DFT results

h-BN (space group P6₃/mmc, #194), -1.6% uniaxial strain along [1-100] / HSEsol (remark: doubtful: the cell may not be fully relaxed) / calculated minimum direct band gap: 4.853 eV [expt.: BN (hexagonal layered, P63/mmc): smallest direct gap = 6.36 eV (film, 300 K, photocurrent excitation spectroscopy)]
MoSSe, sheet, +2% biaxial strain in its plane / vdW-DF-cx / lowest ω_opt(Γ) (< 0 if imaginary): 199.6 cm-1
GeHf₃O₈ (space group Pmmm, #47) / PBE / calculated bandgap energy: 1.47 eV
B2 RuAl (space group Pm-3m), +1.5% biaxial strain in the (001) plane / PBEsol / lowest ω_opt(Γ) (< 0 if imaginary): 308.5 cm-1
MnCoPd (space group I4mm, #107) / MACE-MPA-0 (machine-learned potential) (remark: doubtful: it relaxed to a cell whose proportions differ from the given one's by over 8%) / second-order elastic constant C44: 94.88 GPa / isotropic Poisson ratio (VRH): 0.331 / polycrystalline longitudinal sound velocity: 4.644 km s⁻¹ / shear sound speed (polycrystalline): 2.334 km s⁻¹ / elastic Debye temperature θD: 327.9 K
Na₃Ag₂F₅ (space group R3̄m, #166) / SevenNet-l3i5 (machine-learned potential) / Hill shear modulus: 11.79 GPa / Young's modulus (Voigt–Reuss–Hill average): 32.72 GPa / second-order elastic constant C11: 66.87 GPa / second-order elastic constant C12: 33.16 GPa / second-order elastic constant C13: 39.64 GPa / second-order elastic constant C33: 84.78 GPa
2H-WSSe (space group P63mc), +2% biaxial strain in the (0001) plane / GFN1-xTB (tight binding) (remark: doubtful: it relaxed to a cell whose proportions differ from the given one's by over 8%) / V/N: 18.4 Å^3/atom
cassiterite (SnO₂) / rigid-ion Morse (force field) / relative energy E_rel (reference: P63/mmc structure): -525.9 meV/atom
MnCoAl₂ (space group P4/mmm, #123), +2.4% biaxial strain in the (110) plane, other dimensions held / r2SCAN / mean density of states in a window of roughly ±0.2 eV centred on EF: 0.575 states/eV per atom / average Fermi velocity: 4.188 10⁵ m/s / spin polarization near EF: -4.85 % / highest spin moment of any atom: 2.937 μ_B
Mn₄H₅ (space group P4̄2m, #111) / PBE / mean density of states in a window of roughly ±0.2 eV centred on EF: 0.467 states/eV per atom / spin polarization near EF: -39.27 % / highest spin moment of any atom: 2.913 μ_B
SiGeP₂O (space group P2₁, #4), +0.5% biaxial strain in the (010) plane / SevenNet-l3i5+D3(BJ) (machine-learned potential) / elastic strain energy: 0.391 meV/atom / mean in-plane normal stress in the tension-positive convention: 0.738 GPa
HfSe₂, sheet, +4% biaxial strain in its plane / MACE-MPA-0 (machine-learned potential) / elastic strain energy: 29.39 meV/atom / mean in-plane stress (σxx + σyy)/2 (negative in compression): 2.626 N/m
Ni₃In₂Bi₂ (space group C2/m, #12), +2.4% biaxial strain in the (010) plane, other dimensions held / MACE-MPA-0 (machine-learned potential) / elastic strain energy: 8.329 meV/atom / mean in-plane normal stress in the tension-positive convention: 2.601 GPa
delafossite AgInO₂ / MACE-MPA-0 (machine-learned potential) / V/N: 15.6 Å^3/atom [expt.: volume = 14.63 Å³/atom (diffraction)]
GeSnC2 (space group P-6m2) / LDA (remark: without LO-TO splitting) / highest phonon wavenumber at q = 0 (without LO–TO splitting): 867 cm-1
HfTiSi₄ (space group F222, #22) / PBE / V/N: 15.2 Å^3/atom
Gd2Au6Tl3 (space group R-3c) / PBE+U / highest spin moment of any atom: 6.930 μ_B
Sc₂In₂AlN₅ (space group R3m, #160) / PBEsol / lattice parameter along the a axis: 3.163 Å / unit-cell edge length c: 38.67 Å / calculated density: 6.192 g/cm^3 / mean NN distance: 2.214 Å / d_min(Sc–first shell): 2.216 Å / maximum first-shell bond length around scandium: 2.242 Å
MgGeN2 (space group P3m1), +1% biaxial strain in the (0001) plane, other dimensions held / PBEsol / elastic strain energy: 2.397 meV/atom / mean in-plane normal stress in the tension-positive convention: 3.323 GPa
LuY (space group P6̄m2, #187) / WC / mean density of states in a window of roughly ±0.2 eV centred on EF: 1.754 states/eV per atom / average Fermi velocity: 2.879 10⁵ m/s
HfWV₂O₈ (space group Cmmm, #65), spins alternating (001) planes / PBE / calculated density: 7.307 g/cm^3 / mean NN distance: 1.973 Å
zinc-blende BaS / PET-MAD-S 1.6+D3(BJ) (machine-learned potential) / relative energy (rocksalt phase = 0): 353.9 meV/atom
MoSeTe (space group P6̄m2, #187), +2.4% biaxial strain in the (0001) plane / LDA / elastic strain energy: 14.12 meV/atom / mean in-plane normal stress in the tension-positive convention: 4.440 GPa
Al₄P₂AsSb (space group P4̄2m, #111), -3.6% uniaxial strain along [110] / PBE+D3 / calculated minimum direct band gap: 0.254 eV